Compound & Symmetry & System & observed & Method & Remark & Result \\
\hline
Cd₈Mg₈Te₃Se₁₂S & No. 5 & - & - & HSEsol & - & energy of formation -1.01 eV per atom \\
RbAg7Ta4Nb4O24 & I4mm & - & - & HSE06 & - & calculated band gap 2.87 eV \\
Ga₈Ti₂₄C₁₆O & No. 187 & no spin & - & r2SCAN & - & density 5.28 g/cm³; cohesive energy 6.26 eV/atom; states at Fermi level 0.295 per eV per atom \\
Zn₁₁Y₃ & No. 71 & - & - & r2SCAN & - & density 6.71 g/cm³; energy above competing phases -1 meV/atom; cohesive energy 2.42 eV/atom; states at Fermi level 0.41 per eV per atom \\
GaTi₂O(101̄0) & No. 194 & - & - & r2SCAN & - & work function 3.53 eV \\
rock-salt titanium carbide & No. 225 & neutral C vacancy & - & r2SCAN with the RPA's correction & - & energy of a vacancy of C with the RPA's correction 0.70 eV \\
CaGe₄O₉ & No. 5 & - & - & r2SCAN & - & shear modulus 55 GPa; Young's modulus 145 GPa \\
Cu8GeS6 & Pmn21 & - & formation enthalpy -433.2 kJ/mol (EMF with Cu4RbCl3I2 solid electrolyte) & r2SCAN & - & energy of formation -0.25 eV per atom \\
Co₄Fe₅ & No. 139 & As in dilute solid solution & - & r2SCAN & - & heat of solution of As 0.38 eV; heat of solution of As at saturation 0.65 eV; change of volume by one atom of As 2.8 Å³ \\
Tm3Ga5O12 & Ia-3d & - & - & HSE06+D3 & 4f levels left out & calculated band gap 5.49 eV \\
AlAgGeSe₄ & No. 82 & - & - & a fit to the RPA's screening (on r2SCAN's bands) & - & inverse range of the screening 1.20 Å⁻¹ \\
Ni₅LaGe₃ & No. 63 & C interstitial & - & r2SCAN & - & binding energy of one added C atom -2.08 eV; volume that one added C atom takes up 7.5 Å³; change of the cell's net moment with one C atom added 0.00 μB \\
SnHgAg₂Te₃S(110) & No. 8 & - & - & r2SCAN & - & surface energy 0.24 J/m² \\
K₃O₃N(001) & No. 108 & - & - & r2SCAN & - & surface energy 0.29 J/m² \\
2H-CuYO₂ & - & - & - & an optimally tuned hybrid (PBE-based, with a spin-orbit correction) & - & calculated excess of the least direct gap over the band gap, by the optimally tuned hybrid 0.11 eV \\
alpha-diniobium carbide(301) & No. 62 & - & - & r2SCAN & - & work function 4.22 eV \\
CoLu₈Ge₃O₂₀ & No. 1 & - & - & HSEsol & - & net moment 0.00 μB per atom \\
Cu15Cd8TiSn8Te16S16 & P1 & - & - & r2SCAN+rVV10 & - & shear modulus 20 GPa; Young's modulus 54 GPa \\
ZrY₂N₃(001) & No. 139 & - & - & RPBE & on (001), N next to Y, H to N and Y & barrier to splitting gaseous NH3 in RPBE 0.26 eV; barrier to splitting adsorbed NH3 in RPBE 0.73 eV; transition-state energy for splitting NH3 in RPBE 0.263 eV \\
Sc2Ni3Ge4 & Cmce & - & - & r2SCAN & - & shear modulus 64 GPa; Young's modulus 165 GPa \\
Ni₇Gd₂(0001) & No. 166 & - & - & RPBE & - & adsorption energy of O by RPBE -1.04 eV \\
BiTbSe₃ & No. 160 & - & - & r2SCAN+D4 & - & volume 28.9 Å³ per atom \\
La6MgSi2 & Immm & - & - & r2SCAN & - & largest atomic moment 0.14 μB; magnetisation 0.03 T; size of the spin polarisation at Fermi level 3 % \\
In₃Co₂Hf₃ & No. 189 & - & - & r2SCAN & - & largest atomic moment 1.21 μB; magnetisation 0.00 T; size of the spin polarisation at Fermi level 0.00 %; lead of parallel spins over the best other order -78 meV per magnetic atom \\
InPd₅As(113) & No. 123 & - & - & r2SCAN & - & surface energy 1.40 J/m² \\
Ga₃Fe₇(510) & No. 12 & - & - & r2SCAN & - & surface energy 1.79 J/m² \\
PdCoZr₄(312) & No. 97 & - & - & r2SCAN & - & surface energy 1.77 J/m² \\
MnZnF₆ & No. 225 & - & MnZnF6 (LiSbF6 type, R-3): saturation moment per atom 0.359 μB (4.2 K, magnetization vs 1/H) & HSE06 & - & largest atomic moment 2.50 μB; magnetisation 0.00 T; lead of parallel spins over the best other order -2 meV per magnetic atom \\
KCdB3O6 & C2/c & - & - & r2SCAN & - & bulk modulus 45 GPa \\
TcCd₈Hg₃Te₁₂ & No. 1 & - & - & r2SCAN+rVV10 & - & net moment 0.00 μB per atom \\
NbSe2Br2 & P-1 & (001) surface & - & r2SCAN+rVV10 & - & ionization potential 5.46 eV \\
Nd4Ni7In8 & Cmmm & - & - & r2SCAN & - & bulk modulus 92 GPa \\